Calculated properties

* tetragonal GaInAg<sub>2</sub>Te<sub>4</sub> [I-4, #82]: derived from HSE06, and from the study of doping limits (r2SCAN, against HSE06's band edges) span between the two doping limits 1.12 eV
* tetragonal SnAl<sub>2</sub>Te [I-42d, #122]: r2SCAN density 4.11 g/cm³, energy above competing phases 78 meV/atom, cohesive energy 3.34 eV/atom
* trigonal strontium aluminosilicate [P-3c1, #165]: r2SCAN volume 14 Å³ per atom
* trigonal Zr<sub>2</sub>HfN<sub>3</sub> [P-3m1, #164]: PBEsol density 9.56 g/cm³, energy above competing phases 20 meV/atom, states at Fermi level 0.31 per eV per atom
* Gd2Be2GeO7 [P-421m]: r2SCAN largest atomic moment 6.87 μB, magnetisation 0.00 T, lead of parallel spins over the best other order -1 meV per magnetic atom
* rhombohedral PdCa<sub>7</sub>F<sub>16</sub> [R-3m, #166]: PBE0 density 3.52 g/cm³, energy above competing phases 27 meV/atom
* orthorhombic Sn<sub>8</sub>CoLa<sub>4</sub> [Pmm2, #25]: r2SCAN volume 28 Å³ per atom
* La3AcO4Cl4 [Pmm2]: PBEsol, at the ground state's structure estimated depth of Ce³⁺'s 5d level below the conduction band -0.17 eV
* monoclinic Ni<sub>3</sub>HfSi<sub>2</sub> [C2/m, #12]: r2SCAN elongation of the equilibrium shape 1.03, flatness of the equilibrium shape 1.02, share of the equilibrium shape on its main form of face 34.1 %, mean surface energy of the equilibrium shape 2.13 J/m², formation energy of a 5 nm particle -0.512 eV per atom, sphericity of the equilibrium shape 0.94
* tetragonal TlTcZr<sub>2</sub> [P4/mmm, #123]: r2SCAN magnetic moment 0.0 μB per atom
* Co3GaPb2 [P6/mmm]: r2SCAN magnetic moment 0.8 μB per atom
* tetragonal Bi<sub>2</sub>SnZn [I-42d, #122], neutral Zn vacancy defect: r2SCAN change of the net moment by a vacancy 0.00 μB
* hexagonal Ti<sub>3</sub>InN<sub>2</sub> [P6<sub>3</sub>/mmc, #194], (10-10)-oriented surface: RPBE (remark: on (10−10), next to Ti) barrier to splitting gaseous H2O in RPBE 0.01 eV, barrier to splitting adsorbed H2O in RPBE 0.49 eV, transition-state energy for splitting H2O in RPBE 0.01 eV, energy of H2O's fragments side by side in RPBE -1.31 eV
* orthorhombic CdYCsSe<sub>3</sub> [Cmcm, #63]: r2SCAN density 4.92 g/cm³, energy above competing phases -8 meV/atom, cohesive energy 3.86 eV/atom; vs expt.: density = 5.114 g/cm³ (orthorhombic, 153 K, calculated from X-ray cell)
* tetragonal SnCdCu<sub>2</sub>Te<sub>4</sub> [I-42m, #121], (001)-oriented surface, slab: large: r2SCAN+rVV10 adsorption energy of S by the try's functional 0.67 eV
* hexagonal InSc<sub>2</sub>C [P6<sub>3</sub>/mmc, #194]: PBEsol volume 18 Å³ per atom
* monoclinic HgCu<sub>2</sub>GeTeS<sub>3</sub> [Cm, #8]: r2SCANh band gap by r2SCANh 0.75 eV
* monoclinic Bi<sub>2</sub>Pd<sub>3</sub>S<sub>2</sub> [C2/m, #12], (001)-oriented surface, slab: large: RPBE adsorption energy of H by RPBE 0.57 eV, adsorption energy of OOH by RPBE 3.855 eV, adsorption energy of H less that of OOH by RPBE -3.28 eV
* tetragonal Sr<sub>2</sub>Cs<sub>3</sub>F<sub>7</sub> [I4/mmm, #139]: HSE06 calculated band gap 7.9 eV
* orthorhombic NiHg<sub>11</sub>Mg<sub>4</sub>S<sub>16</sub> [Fmm2, #42]: r2SCAN+rVV10 magnetic moment 0.0 μB per atom
* cubic TiCa<sub>6</sub>O<sub>8</sub> [Fm-3m, #225]: r2SCAN shear modulus 78 GPa, Young's modulus 190 GPa
* SnSe5 [C2/m], interstitial Al: the study of a defect (r2SCAN+rVV10, against HSE06's band edges) defect's formation energy in mid-gap, under the growth that favours it -0.14 eV, interstitial's formation energy in mid-gap, from its element -2.61 eV
* double perovskite Ca<sub>2</sub>NaIO<sub>6</sub>, (111)-oriented surface: r2SCAN+rVV10 semilocal ionisation energy 7.49 eV, semilocal electron affinity 3.64 eV
* CrTe8Se7O32 [P1]: r2SCAN bulk modulus 27 GPa
* monoclinic Pd<sub>4</sub>Fe<sub>3</sub> [C2/m, #12], (111)-oriented surface: r2SCAN surface energy 1.8 J/m²
* orthorhombic Sn<sub>2</sub>CaBa [Cmcm, #63]: a search for other structures (r2SCAN, from learned potentials' guesses) height above the crystal of the lowest other structure that a search finds -14 meV per atom
* CdTiO3 [Pna21]: HSE06 volume 11 Å³ per atom; vs expt.: volume = 11.03 Å³/atom (diffraction)
* orthorhombic PtGeSe [Pca2<sub>1</sub>, #29]: HSE06 calculated least direct gap 1.48 eV
* rhombohedral Ga<sub>3</sub>O<sub>3</sub>N [R-3m, #166]: r2SCAN density 6.25 g/cm³, energy above competing phases 46 meV/atom, cohesive energy 4.71 eV/atom
* MnSn2 [I4/mcm]: r2SCAN elongation of the equilibrium shape 1, flatness of the equilibrium shape 1.008, mean surface energy of the equilibrium shape 0.72 J/m², formation energy of a 5 nm particle 0.134 eV per atom, sphericity of the equilibrium shape 0.95
* rhombohedral NbZrC<sub>2</sub> [R-3m, #166]: r2SCAN+rVV10 shear modulus 201 GPa, Young's modulus 484 GPa; vs expt.: Zr0.5Nb0.5C (alloy, Fm-3m): Young's modulus = 451 GPa (before irradiation)
* Dy₂AuZn₁₆ intermetallic [R3m], (0001) slab: r2SCAN (remark: on the DyZn3 side of (0001), C next to Dy, H to Dy and Zn) barrier to splitting adsorbed CH4 in r2SCAN 1.35 eV, barrier to splitting gaseous CH4 in r2SCAN 1.131 eV, transition-state energy for splitting CH4 in r2SCAN 1.13 eV